## rutile (TiO2), (001) face, 5.9 Å thin film
revPBE results
ionization energy: 6.67 eV
expt.: ionisation energy 7.36 eV (single crystal, (001) face, photoelectron spectroscopy)

## CuNi [P4/mmm]
PET-OMat-S (machine-learned potential) results
energy of formation: 0.01 eV/atom

## Ti3Se4 [P63/m]
PET-OMat-S (machine-learned potential) results
volume: 21.8 Å³/atom

## (110)-oriented half-Heusler HfNiSi surface, 4.0 Å thin film
RPBE results
ionization energy: 3.73 eV

## rhombohedral Sb [R-3m], Ge at a substitutional site, sublattice concentration 1/32
r²SCAN results
lattice constant a: 4.309 Å
lattice constant c: 11.64 Å
mean distance from the doped site to its 6 nearest neighbours: 3.070 Å
change in volume per atom: -1.398 %

## ScCuTe2 [P3m1]
MACE-MPA-0 (machine-learned potential) results
bulk modulus: 57 GPa

## In2SeS [P-3m1]
PET-OMat-S+D3(BJ) (machine-learned potential) results
energy of formation: -0.54 eV/atom

## C54 TiGe2 [Fddd], (100) surface, 5.0 Å film
GGA-PBEsol results
surface energy: 1.65 J/m2

## (100)-oriented CeCo2Si2 surface [I4/mmm], 7.8 Å thin film
GGA-PBEsol results
remark: doubtful
density of states within about 0.2 eV of the Fermi level: 1.127 states/eV per atom

## InGaAl2Sb4 [Pm]
LDA results
remark: doubtful: the gap is so narrow that the bands may be inverted
mean electron mass: 0.05 m_e

## (010)-oriented HfTiGe2 surface [Amm2], 7.6 Å thin film
MACE-MPA-0 (machine-learned potential) results
remark: doubtful
surface energy: 1.60 J/m2

## BaFe2P2 [I4/mmm], (101) surface, 7.2 Å film
GGA-PBEsol results
remark: doubtful
work function: 4.22 eV

## GeSi9 [R3m], As dopant on a Si site (site 9 of 9), sublattice concentration 1/36
GGA-PBE results
remark: doubtful: it includes the strain energy of another functional's geometry
substitution energy: 0.42 eV

## (100)-oriented BaLaGaO4 surface [I4mm], 6.0 Å thin film
PBE0@PBE results
calculated smallest direct gap: 3.520 eV

## (11-20)-oriented In3P2As surface [P3m1], 4.2 Å thin film
LDA results
mean distance to the nearest neighbour: 2.486 Å
distance between the film's outermost nuclei: 2.803 Å
shortest distance between two atoms: 2.464 Å

## (11-20)-oriented HfTaN2 surface [P-6m2], 6.0 Å thin film
GGA-PBEsol results
surface energy: 2.68 J/m2

## SnGe3 [R3m], In substituting for Sn, 25% In
LDA results
density of states within about 0.4 eV of the Fermi level: 0.178 states/eV per atom

## (110)-oriented fcc Ca surface, 9.8 Å thin film
GGA-PBE results
surface energy: 0.53 J/m2

## TaSSe [P63mc], neutral interstitial H atom, supercell size: 24 atoms
rev-vdW-DF2 results
density of states within about 0.4 eV of the Fermi level: 0.527 states/eV per atom

## WTi5C6 [C2/m], (100) surface, 19.2 Å film
SevenNet-0 (machine-learned potential) results
surface energy: 1.93 J/m2

## Ga4AlPAs4 [Imm2], (100) surface, 8.0 Å film
MACE-MPA-0 (machine-learned potential) results
surface energy: 0.61 J/m2

## YScPt2Bi2 [P-4m2], Sn dopant on a Bi site (site 2 of 2), sublattice concentration 1/8
GGA-PBE results
remark: doubtful: it includes the strain energy of another functional's geometry
substitution energy: -0.39 eV

## H-LaBO3 [P21/m]
GGA-PBE results
shortest distance between two atoms: 1.377 Å

## MgZnCl4 [C2/m], nanosheet, 1-layer
HSE06@PBE results
calculated band gap: 6.06 eV